When the (100) surface of InScO3 (C2/m) (11.5 Å film) is calculated with DFT-HSE06, the CBM depth below vacuum is 3.58 eV.

When a (11$\bar{2}$0)-oriented surface of TlSbPBr (R3m) (d$_{slab}$ = 4.0 Å) is calculated with CHGNet 0.3.0 (machine-learned potential), the γ$_{surf}$ is 0.13 J/m².

We ran SevenNet-0 (machine-learned potential) on Cu$_2$GeSe$_3$ (Cc) and found that its volume is 22.2 Å3/atom. As measured, it has a volume of 21.48 Å³/atom (293 K, diffraction).

We ran DFT-PBE on the (100) surface of In2Ga3N2As3 (Imm2) (7.8 Å film) and found that its CBM depth below vacuum is 4.57 eV.

We ran DFT-PBEsol on a (100)-oriented surface of GdNiSi (P4/nmm) (d$_{slab}$ = 10.1 Å) and found that its work function Φ is 3.29 eV.

We ran DFT-PBE on an indium dopant on a silicon site (site 5 of 5) in GeSi$_5$N$_8$ (Pm) (1-in-15 replacement) (remark: doubtful) and found that its substitution energy E$_{sub}$ is 5.51 eV.

When a (111) film of Au (about 7 Å thick) is calculated with DFT-PBEsol, the work function Φ is 5.23 eV.

When a neutral selenium monovacancy (site 2 of 4) in InGa$_3$Se$_4$ (P3m1) (32-atom supercell, elemental reference states) is calculated with r2SCAN+rVV10 (remark: doubtful: it includes the strain energy of another functional's geometry), the formation energy is 3.43 eV.

When a (11$\bar{2}$0)-oriented surface of HfMoC (P3m1) (d$_{slab}$ = 6.3 Å) is calculated with DFT-PBE, the near-Fermi-level density of states (DOS, window half-width ≈ 0.2 eV) is 0.715 states/eV per atom.

When Se substituting for Cl (site 1 of 2) in α-MoCl3 (C2/m) (1 in 24) is calculated with rVV10, the total spin magnetic moment of the cell is 1 Bohr magnetons and the highest spin moment of any atom is 1.287 Bohr magnetons.

We ran DFT-r2SCAN on VWSi$_4$ (C2/m) and found that its volume is 13.0 Å3/atom.

We ran DFT-PBE on a neutral hafnium monovacancy in anatase HfO$_2$ (30-atom simulation cell) and found that its mean radial displacement of the defect's first coordination shell (positive outward) is 0.210 angstrom and its greatest distance moved by any host atom is 0.271 angstrom.

We ran DFT-PBEsol on a (100)-oriented surface of Rb$_2$SiBrI$_5$ (I4mm) (d$_{slab}$ = 11.8 Å) and found that its CBM depth below vacuum is 5.21 eV.

We ran DFT-r2SCAN on a (010)-oriented surface of Al$_2$InGa$_3$Sb$_6$ (Cm) (d$_{slab}$ = 13.1 Å) and found that its γ$_{surf}$ is 0.59 J/m².

We ran PBEsol+D3(BJ) on a 2D form of BiSbTe$_3$ (C2/m) (1-layer) and found that its calculated smallest direct gap is 1.011 eV.

We ran DFT-HSE06 on a (100)-oriented surface of K$_4$NaCl$_5$ (C2/m) (d$_{slab}$ = 19.1 Å) and found that its VBM depth below vacuum is 5.76 eV.

We ran DFT-PBEsol on VTi3Si4 (Pmmm) and found that its a is 3.500 angstrom, its unit-cell parameter b is 4.184 angstrom and its lattice constant c is 7.519 angstrom.

We ran r2SCAN+rVV10 on a (11$\bar{2}$0)-oriented surface of ferroelectric LiNbO$_3$ (R3c) (d$_{slab}$ = 5.1 Å) and found that its VBM depth below vacuum is 6.61 eV.

We ran PET-OMAD-S (machine-learned potential) on a (100)-oriented surface of ZrSiS (P4/nmm) (d$_{slab}$ = 12.4 Å) and found that its γ$_{surf}$ is 1.73 J/m².

When hexagonal BaCl$_2$ is calculated with PBE0@PBE, the calculated E$_{gap}$ is 6.61 eV.

When Ga$_2$AlSb$_2$As (Cm) is calculated with DFT-r2SCAN, the m$_e$* is 0.08 mₑ.

When a boron dopant on a germanium site in SnGeSiN$_4$ (P2$_1$/m) (B doping level: 16.7%) is calculated with DFT-r2SCAN, the total spin magnetic moment of the cell is 1 Bohr magnetons and the highest spin moment of any atom is 0.418 Bohr magnetons.

We ran HSE06@PBE on a 2D form of MoO$_3$-II (P2$_1$/m) (thickness of 2 layers) and found that its VBM depth below vacuum is 9.57 eV. As measured, MoO3 (Pnma) has an ionisation energy of 9.5 eV.

We ran DFT (LDA) on AgInTe$_2$ chalcopyrite and found that its elastic stiffness c44 is 21.80 GPa, its Poisson's ratio (Voigt–Reuss–Hill average) is 0.358, its polycrystalline longitudinal elastic wave velocity v$_l$ is 3.376 km/s, its polycrystalline transverse sound velocity is 1.588 km/s and its Debye temperature from elastic wave velocities is 167.6 K. In the lab, it shows a longitudinal speed of sound of 3.159 km/s (diamond-like, ceramic, ultrasonic resonance interference), a transverse speed of sound of 1.516 km/s (diamond-like, ceramic, ultrasonic resonance interference) and a Debye temperature of 156 K (calorimetric, low-temperature heat capacity).

When BaCaTiNbO$_6$ (P4mm) is calculated with RPBE (remark: doubtful: it includes the strain energy of another functional's geometry), the enthalpy of formation is -2.91 eV atom⁻¹.

We ran PBE+D3(BJ) on a neutral Sn vacancy (site 1 of 2) in Sn3ZnO4 (Pmm2) (32-atom cell, from the pure elements) and found that its formation energy is 2.23 eV.

When CdSnPBi (R3m) is calculated with PET-MAD-S 1.6 (machine-learned potential), the volume is 31.7 Å3/atom.

When a neutral nickel antisite on the zirconium site in cubic Laves phase ZrNi$_2$ (24-atom simulation cell) is calculated with DFT-r2SCAN, the near-Fermi-level density of states (DOS, window half-width ≈ 0.4 eV) is 0.848 states/eV per atom.

When Al substituting for Zn in Mg3ZnO4 (Pm-3m) (1 in 4) is calculated with DFT-PBE, the calculated widest gap in the density of states around E$_F$ is 2.048 eV and the calculated HOMO-LUMO gap is 0.000 eV.

We ran DFT-PBEsol on a (100)-oriented surface of La$_3$Sc (Imm2) (d$_{slab}$ = 5.4 Å) and found that its ⟨d$_{NN}$⟩ is 3.305 angstrom, its film thickness (nucleus to nucleus) is 3.681 angstrom and its smallest interatomic separation is 3.119 angstrom.

When CdCr$_2$Se$_4$ spinel is calculated with DFT-PBEsol, the highest spin moment of any atom is 2.821 Bohr magnetons.

We ran DFT-PBE on a neutral tellurium monovacancy (next to 3 Bi) in a sheet of Bi$_2$Sb$_2$Se$_3$Te$_3$ (20-atom simulation cell) and found that its calculated widest gap in the density of states around E$_F$ is 0.373 eV and its calculated HOMO-LUMO gap is 0.159 eV.